r²SCAN+rVV10 run on cubic V₄N (Pm3̄m, No. 221) finished: mean atomic volume = 12 A^3/atom
DFT (PBEsol) run on Mg5Zr3 (I4/mmm), -3% biaxial strain in the (001) plane finished: mean atomic volume = 21 A^3/atom
DFT (PBEsol) run on monoclinic Au₃I₂ClBr₆ (C2/m, No. 12) (remark: without LO-TO splitting) finished: ω_max(Γ) = 189 cm^-1
DFT-LDA run on tetragonal NaIF (I4/mmm, No. 139) finished: theoretical bandgap = 0.0 eV
HSE06 hybrid DFT run on rhombohedral Cu₆Si (R3̄m, No. 166) finished: formation enthalpy = 0.0 eV atom⁻¹
LAK run on hcp aluminium, [0001]–[112̄0] shear strain: +1.8% finished: DOS within ~0.2 eV of EF = 0.379 states/eV per atom, average Fermi velocity = 15.09 10⁵ m/s
HSE06 hybrid DFT run on SnMo2Se4Te2 (P3m1) (remark: doubtful: it includes the strain energy of another functional's geometry) finished: formation enthalpy = -0.3 eV atom⁻¹
rVV10 run on monoclinic MnGeS₄ (C2/m, No. 12) finished: mean atomic volume = 19 A^3/atom
HSE06 hybrid DFT run on TlRhS2 (R3m) finished: theoretical bandgap = 0.4 eV
DFT (PBEsol) run on tetragonal CuNpSbO (P4/nmm, No. 129), [110]–[001] shear strain: +5.4% finished: magnetic moment per atom = 0.8 μ_B/atom
r2SCAN meta-GGA run on tetragonal Pt₂TaLi (P4/mmm, No. 123) finished: bulk modulus B = 142 GPa
DFT (PBEsol) run on monoclinic Al₂NP (Cm, No. 8) finished: formation enthalpy = -0.8 eV atom⁻¹
DFT (PBEsol) run on tetragonal SnFeLaN (P4/nmm, No. 129), ↑↓↑↓ spin stacking of (110) planes finished: magnetic moment per atom = 0.0 μ_B/atom
HSE06+D3(BJ) run on C6H9N3S2 (P21), +1.5% biaxial strain in the (001) plane (remark: doubtful: the cell isn't fully relaxed) finished: theoretical minimum direct band gap = 2.864 eV, hole effective mass (harmonic mean over directions) = 2.852 m_0, strain energy Es = 0.239 meV per atom, ⟨σ∥⟩ (tension positive) = 0.273 GPa
r2SCAN meta-GGA run on cubic NiV₄InSe₈ (F4̄3m, No. 216) (remark: doubtful) finished: magnetic moment per atom = 0.5 μ_B/atom
HSE06+D3(BJ) run on orthorhombic stibane (SbH₃) (Ama2, No. 40) finished: mean atomic volume = 16 A^3/atom
MACE-MPA-0 (machine-learned potential) run on trigonal TiCaAs₂O₈ (P3̄, No. 147) (remark: doubtful) finished: Voigt–Reuss–Hill shear modulus = 39.70 GPa, VRH-averaged elastic modulus E = 102.5 GPa, single-crystal elastic constant C11 = 166.5 GPa, single-crystal elastic constant C12 = 95.38 GPa, single-crystal elastic constant C13 = 36.37 GPa, single-crystal elastic constant C33 = 108.0 GPa
DFT (PBEsol) run on SiN2 (Pa-3), -1.2% biaxial strain in the (001) plane finished: theoretical bandgap = 5.2 eV
HSE06 hybrid DFT run on MgPd5Sn (P4/mmm) finished: single-crystal elastic constant C33 = 165.7 GPa, single-crystal elastic constant C44 = 64.61 GPa, Poisson's ratio (Hill) = 0.345, longitudinal acoustic velocity (polycrystalline average) = 4.487 km s⁻¹, transverse elastic wave velocity in the polycrystal = 2.181 km s⁻¹, elastic-constant Debye temperature TD = 284.1 K
r²SCAN+rVV10 run on monoclinic CoAl₇MoRu₂ (Cm, No. 8) finished: formation enthalpy = -0.4 eV atom⁻¹
DFT (PBEsol) run on trigonal BiCdRbBr₆ (P312, No. 149) finished: theoretical bandgap = 3.5 eV
r2SCAN meta-GGA run on rhombohedral AgCo (R3̄m, No. 166) finished: mean atomic volume = 14 A^3/atom
r2SCAN meta-GGA run on C11b AlCr₂, +1% axial strain in the [001] direction finished: cell length a = 2.922 Å, c-axis length = 8.724 Å, density = 5.840 g/cm3, mean distance to the closest neighbouring atom = 2.444 Å, min. Al–1NN distance = 2.624 Å, longest Al bond length in the first coordination shell = 2.922 Å; vs measured: unstrained AlCr2 (I4/mmm): density = 5.633 g/cm³ (X-ray); unstrained AlCr2 (tetragonal MoSi2 type, I4/mmm): a = 3, c = 8.65 Å (298 K, powder neutron diffraction)
PET-OMAD-S (machine-learned potential) run on tetragonal TaZr₅Si₄ (P4/m, No. 83) finished: Voigt–Reuss–Hill shear modulus = 77.51 GPa, VRH-averaged elastic modulus E = 194.3 GPa, single-crystal elastic constant C11 = 245.2 GPa, single-crystal elastic constant C12 = 80.17 GPa, single-crystal elastic constant C13 = 91.05 GPa, single-crystal elastic constant C33 = 177.8 GPa